Formula & Symmetry & Case & Functional & Result & observed \\
\hline
ZrFeSi$_{3}$ & Cmmm & - & GGA-PBE & formation energy per atom -0.54 eV atom⁻¹ & - \\
EuPdAl$_{4}$ & Cmcm & - & r²SCAN & total magnetic moment per atom 0.00 μB per atom & - \\
BaGe$_{2}$ (barium digermanide) & P6/mmm & - & r²SCAN & formation energy per atom -0.54 eV atom⁻¹ & - \\
Cs$_{2}$Cu$_{3}$Se$_{3}$ & P4/nmm & - & r²SCAN & V/N 25.5 A^3/atom & - \\
LiAuIn$_{2}$Te$_{4}$ & I$\bar{4}$ & - & r²SCAN & formation energy per atom -0.53 eV atom⁻¹ & - \\
LaNpF$_{6}$ & Amm2 & - & r²SCAN & V/N 13.6 A^3/atom & - \\
CoFeO$_{2}$ & C2/m & - & PBE+U & formation energy per atom -1.33 eV atom⁻¹ & - \\
ordered In$_{0.2}$Al$_{0.8}$P & I$\bar{4}$ & - & r²SCAN & crystal density 2.92 g/cm^3; decomposition energy ΔE$_{d}$ (compound minus competing phases) 2 meV/atom; atomization energy per atom 4.04 eV atom⁻¹ & - \\
Nb$_{2}$CO & R$\bar{3}$m & - & GGA-PBE & crystal density 7.66 g/cm^3; decomposition energy ΔE$_{d}$ (compound minus competing phases) 172 meV/atom; atomization energy per atom 7.39 eV atom⁻¹; N(E$_{F}$) 0.29 per eV per atom & - \\
NiMnF5 & Immm & - & r2SCAN+U & formation energy per atom -2.45 eV atom⁻¹ & - \\
K$_{3}$Sc$_{3}$Zr$_{2}$O$_{10}$ & Cmcm & compare: mixture & RPBE against the same mixture & ΔE$_{RPBE}$ vs. competing-phase mixture -28 meV/atom & - \\
Ta$_{4}$W$_{4}$Mo & P$\bar{3}$m1 & - & r²SCAN & elastic shear modulus 90 GPa; Young's modulus 242 GPa & - \\
Th$_{3}$Ni$_{2}$PtP$_{4}$ & I$\bar{4}$2d & - & r²SCAN & total magnetic moment per atom 0.00 μB per atom & - \\
Cs$_{2}$AgAuCl$_{6}$ & P$\bar{1}$ & - & r2SCAN+rVV10 & total magnetic moment per atom 0.00 μB per atom & - \\
NiO (nickel(II) oxide) & Fm$\bar{3}$m & - & r2SCAN linear response, mean field & mean-field Néel temperature T_N from linear-response theory 587 K & - \\
Ta$_{10}$W$_{5}$Re$_{3}$Sn$_{2}$ & R$\bar{3}$m & - & r²SCAN & crystal density 17.12 g/cm^3; atomization energy per atom 7.60 eV atom⁻¹; N(E$_{F}$) 0.29 per eV per atom & - \\
NiCu6Sn2 & P3m1 & - & r²SCAN & total magnetic moment per atom 0.00 μB per atom & - \\
LiLuO$_{2}$ & I4$_{1}$/amd & - & r2SCAN+rVV10 & V/N 11.7 A^3/atom & - \\
PbCo$_{2}$(HPO$_{3}$)$_{3}$ & R3m & - & r2SCAN+U & V/N 11.6 A^3/atom & volume 11.55 Å³/atom (293 K, diffraction) \\
NaV$_{3}$(BO$_{3}$)$_{2}$(CO$_{3}$)$_{2}$ & P$\bar{1}$ & - & r²SCAN & highest magnetic moment on any atom 1.65 μ_B; volume magnetization μ$_{0M}$ 0.37 T; energy of the lowest non-ferromagnetic order relative to the ferromagnetic state 5.3 meV per magnetic atom & - \\
RbRu$_{3}$O$_{5}$N & P2$_{1}$/m & - & r2SCAN+rVV10 & formation energy per atom -0.98 eV atom⁻¹ & - \\
HfZn(211) surface & Pm$\bar{3}$m & - & r²SCAN & surface energy 2.05 J/m2 & - \\
ZrAs2 & Pnma & - & GGA-PBE & computed energy gap 0.00 eV & - \\
NaCd$_{4}$Sb$_{3}$ & R$\bar{3}$m & - & r²SCAN & crystal density 5.98 g/cm^3; decomposition energy ΔE$_{d}$ (compound minus competing phases) -3 meV/atom; atomization energy per atom 1.85 eV atom⁻¹; N(E$_{F}$) 0.04 per eV per atom & - \\